Calculated properties

compound & space group & system & functional & remark & result & experiment \\
\hline
WZnGa2 & I-4m2 & - & SevenNet-0 (machine-learned potential) & - & elastic modulus C11 177.2 GPa; elastic modulus C12 207.3 GPa; elastic modulus C13 159.4 GPa; elastic modulus C33 320.5 GPa; elastic modulus C44 56.11 GPa & - \\
BaAg2HfTeS2Se & P1 & - & hybrid DFT (HSE06) & - & CBM effective mass 0.91 m₀ & - \\
MgNi₄Sb₂ & R3̄m & - & hybrid DFT (HSE06) & doubtful: it relaxed to a cell whose proportions differ from the given one's by over 8% & computed E_gap 0.00 eV & - \\
O₈TiZr₃ & Cmmm & - & hybrid DFT (HSE06) & - & atomic volume 12.1 Å3/atom & - \\
CdLi₉Mg₂O₃ & P3̄m1 & - & MACE-MPA-0 (machine-learned potential) & - & lowest zone-center optical phonon frequency (negative if imaginary) 70.91 cm^-1 & - \\
Bi₃Co₂La₉Ni & P3̄m1 & +2.4% strain along the [11̄00] axis, no transverse cell relaxation & DFT (r2SCAN) & doubtful: the cells may differ in a second way, such as a distortion that only some of them made, so their differences needn't come from the stated change & density of states N(E) averaged over approximately EF ± 0.4 eV 0.892 states/eV per atom & - \\
CaAu4Sb2 & R-3m & - & SOGGA & - & density of states N(E) averaged over approximately EF ± 0.2 eV 0.213 states/eV per atom & - \\
Al₇As₆GaP₂ & Pm & - & hybrid DFT (HSE06) & - & length of lattice vector a 6.883 angstrom; b-axis lattice constant 3.977 angstrom; unit cell dimension c 13.18 angstrom; mass density 3.599 g/cc; average distance from each atom to its closest neighbor 2.416 angstrom; β (conventional cell) 100.0 deg & - \\
BaNdPt₄ & F4̄3m & - & MACE-MPA-0 (machine-learned potential) & - & GH 38.66 GPa; Hill Young's modulus EH 104.9 GPa; elastic modulus C11 161.6 GPa; elastic modulus C12 102.7 GPa; elastic modulus C44 46.39 GPa; ν_VRH 0.357 & - \\
Br₆CdK₂Sn & R3 & - & optB88-vdW & - & harmonic mean of the directional hole effective masses 0.840 m₀ & - \\
GaInSeTe & P6̄m2 & - & BEEF-vdW & - & atomic volume 33.4 Å3/atom & - \\
BNiTa & Cmcm & under an applied pressure of 4 GPa & DFT (r2SCAN) & - & computed E_gap 0.00 eV & - \\
Ir₃Ti₅ & Im3̄m & - & hybrid DFT (HSE06) & - & bulk modulus B 219 GPa & - \\
C₁₀H₂₄Cu₂N₄O₈ & P1̄ & under an applied pressure of 2 GPa & r²SCAN+D4 & not the ground state & atomic volume 7.6 Å3/atom & C10H24Cu2N4O8 (P-1) at ambient pressure: volume 8.57 Å³/atom (123 K, diffraction) \\
Sb6TeO12 & R-3 & - & DFT (PBEsol) & - & lowest zone-center optical phonon frequency (negative if imaginary) 68.93 cm^-1; mean electronic dielectric constant ε∞ 5.269; mean long-wavelength refractive index 2.295; Δn (ne − no) 0.247 & - \\
Mo₂Ru₃W₃ & Pm & - & MACE-MPA-0 (machine-learned potential) & - & atomic volume 15.2 Å3/atom & - \\
F₈TlV & Amm2 & +1% uniaxial strain parallel to [001] & BEEF-vdW & doubtful & harmonic mean of the directional hole effective masses 0.951 m₀ & - \\
AlGe₃Ni₄Y₂ & P4̄m2 & - & HISS & - & density of states N(E) averaged over approximately EF ± 0.2 eV 0.414 states/eV per atom & - \\
Ti3CrTe6 & R-3 & - & PBEsol+SOC & - & density of states N(E) averaged over approximately EF ± 0.2 eV 0.720 states/eV per atom; maximum local spin moment 3.274 μB; highest atom-resolved orbital moment mL in absolute value 0.010 μB & - \\
GeMnSe₄ & C2/m & lattice fixed to that of MnGeS₄ & hybrid DFT (HSE06) & - & computed E_gap 0.00 eV & - \\
Ge2Si7C & Imm2 & +4.5% shear strain between [010] and [100] & hybrid DFT (HSE06) & - & computed minimum direct energy gap 0.392 eV & - \\
Ge₃HfO₁₄Y₄ & R3̄m & - & DFT (r2SCAN) & - & CBM effective mass 0.45 m₀ & - \\
HfN₄Ti₂Zr & R3m & under an applied pressure of 9 GPa & OFR2 & - & computed E_gap 0.00 eV & - \\
Cu₂Hf₂In₂SSe₅ & Pm & -3% uniaxial strain parallel to [100] & DFT (r2SCAN) & - & length of lattice vector a 8.464 angstrom; b-axis lattice constant 3.823 angstrom; unit cell dimension c 9.412 angstrom; mass density 6.631 g/cc; average distance from each atom to its closest neighbor 2.615 angstrom; minimum first-shell coordination distance d_min of Cu 2.295 angstrom & - \\